How well do first-principles methods describe EuZnSbF (P4/nmm)?

### Lattice constant c
| source | value | notes |
|---|---|---|
| DFT (PBEsol) | 9.038 Å | calculated |
| measured | 9.424 Å | powder |

### Lattice constant a
| source | value | notes |
|---|---|---|
| DFT (PBEsol) | 4.235 Å | calculated |
| measured | 4.285 Å | powder |